RbB2NbO6 in R-3
functional: DFT-r2SCAN
minimum optical phonon frequency ω_min at the Γ point (imaginary modes negative): 46.72 cm^-1
relative permittivity εr (electronic contribution, averaged over directions): 3.429
long-wavelength index of refraction (isotropic average): 1.852
refractive index difference ne − no: -0.316
expt.: RbB2NbO6 (phase not stated): refractive index = 1.802 (at 589 nm, greatest principal value)

ordered Ba0.5Sr0.5Te in P4/mmm, #123
functional: DFT-r2SCAN
remark: without LO-TO splitting
top zone-centre optical mode: 118 cm^-1

ordered WVSi1.5Ge0.5 in Pm, #6, with the lattice vectors of W2Ti2Si3Ge
functional: DFT-HSE06
DOS near EF (about ±0.2 eV): 0.514 states/eV per atom

ordered Ta0.5Nb0.5CoSi in P-4m2, #115, ε_biax = -0.75% in the (001) plane
functional: WC
E_strain: 2.089 meV atom⁻¹
average in-plane normal stress (+ tensile, − compressive): -3.067 GPa

CaAg3Au2 in Imm2, #44
functional: HISS+SOC
atomic volume: 20.1 Å³ per atom

BaHfBi2 in R-3m, #166, ε_biax = -2% in the (0001) plane
functional: DFT-r2SCAN
cell length a: 4.368 angstrom
cell length c: 24.32 angstrom
theoretical density: 9.098 g/cm^3
average nearest-neighbor distance: 3.130 angstrom
minimum first-shell distance around Ba: 3.488 angstrom
largest Ba–ligand distance in the first coordination shell: 3.488 angstrom

ordered Cu2Si0.5Ge0.5Te3 in Cm, #8
functional: r2SCAN+rVV10
DOS near EF (about ±0.4 eV): 0.197 states/eV per atom

In3P2Sb in P-4m2, #115
functional: r2SCANh
calculated lowest direct band-gap energy E_dir: 0.721 eV

Cu5AgSi in P4/mmm, #123
functional: PET-OMat-S (machine-learned potential)
remark: without LO-TO splitting
top zone-centre optical mode: 352 cm^-1

L21 TaNi2Ga
functional: PET-OMAD-S (machine-learned potential)
bulk modulus K: 198 GPa

TiTa2B4 in Immm, #71
functional: DFT (LDA)
atomic volume: 9.8 Å³ per atom

ScZrRuPt in F-43m, #216
functional: DFT-PBEsol
atomic volume: 17.1 Å³ per atom

RbCl2 in I4/mmm, #139
functional: DFT-HSE06
calculated electronic band gap: 4.25 eV

Al3NPAs in P3m1, #156, ε_biax = -0.5% in the (11-20) plane
functional: TM
E_strain: 0.452 meV atom⁻¹
average in-plane normal stress (+ tensile, − compressive): -0.909 GPa

ordered ZnGa1.5Al0.5O4 in R-3m, #166
functional: DFT-r2SCAN
static dielectric constant: 10.1

ordered Mg0.2Hg0.4Cd0.4S in Imm2, #44
functional: r2SCAN+SOC
formation energy per atom: -0.76 eV atom⁻¹

Zn3STe2 in C222
functional: DFT-PBEsol
formation energy per atom: -0.36 eV atom⁻¹

OsHBr6 in C2/m, #12, at p = 2 GPa
functional: rVV10
highest Γ-point phonon frequency of the simulation cell: 918.8 cm^-1
largest local spin magnetic moment μ_spin: 1.369 μB

ordered Mg0.25Cd0.25Zn0.5O in P-42m, #111
functional: BLYP
remark: doubtful: it includes the strain energy of another functional's geometry
formation energy per atom: -1.69 eV atom⁻¹

Ti3AuN in Pm-3m, #221, ε_biax = +1% in the (001) plane
functional: DFT-r2SCAN
remark: without LO-TO splitting
top zone-centre optical mode: 667 cm^-1

HfTiSe4 in P2/m, at 1 GPa
functional: rVV10
DOS near EF (about ±0.2 eV): 0.232 states/eV per atom

CaIrSn in P4/nmm, #129, at p = 1.5 GPa
functional: DFT-r2SCAN
DOS near EF (about ±0.2 eV): 0.446 states/eV per atom

Ni2Ga2Al in P-3m1, #164, ε_biax = -0.5% in the (0001) plane
functional: optB86b-vdW
atomic volume: 13.6 Å³ per atom

CO2 in R-3c, #167, at p = 2 GPa
functional: rVV10
remark: without LO-TO splitting
top zone-centre optical mode: 2325 cm^-1
expt.: CO2 (alpha-CO2 (cubic), Pa-3): highest zone-centre phonon = 2344 cm⁻¹ (film, 65 K, infrared transmission spectroscopy)

In5GaAs3PSb2 in P1, #1, ε_biax = +2.4% in the (010) plane
functional: DFT-PBEsol
remark: without LO-TO splitting
top zone-centre optical mode: 292 cm^-1

chalcopyrite-type ZnSiP2
functional: DFT-HSE06
calculated lowest direct band-gap energy E_dir: 2.019 eV
expt.: smallest direct gap = 2.96 eV (300 K, electroreflectance)

TiPtPd2 in Cmcm, #63
functional: DFT-PBEsol
DOS near EF (about ±0.2 eV): 0.341 states/eV per atom
GH: 86.50 GPa
polycrystalline Young's modulus (Hill): 230.0 GPa
VRH Poisson's ratio: 0.329
aggregate compressional wave velocity VP: 5.118 km/s
aggregate shear-wave velocity VS: 2.582 km/s

BiIn in P4/mmm, #123
functional: DFT (LDA)
calculated electronic band gap: 0.00 eV

BaMgZn2 in Fm-3m
functional: DFT-PBEsol
elastic stiffness c44: 9.29 GPa
intraband plasma frequency ωp (isotropic average): 3.366 eV
product of resistivity and electron mean free path, averaged over directions: 21.54 10⁻¹⁶ Ω m²
VRH Poisson's ratio: 0.356
aggregate compressional wave velocity VP: 3.178 km/s
aggregate shear-wave velocity VS: 1.504 km/s

ScNi2Si2 in I4/mmm, #139
functional: vdW-DF-C09
formation energy per atom: -0.84 eV atom⁻¹

InGaBP3 in P3m1, #156, ε_biax = +0.5% in the (0001) plane
functional: DFT-r2SCAN
E_strain: 0.481 meV atom⁻¹
average in-plane normal stress (+ tensile, − compressive): 0.870 GPa

LaCuGe in P-6m2, #187
functional: DFT-PBEsol
phonon-limited basal-plane resistivity at room temperature: 47.92 μΩ·cm
c-axis resistivity due to electron-phonon scattering at room temperature: 84.94 μΩ·cm
electron-phonon coupling constant λ: 0.404
electron mean free path at room temperature: 6.124 nm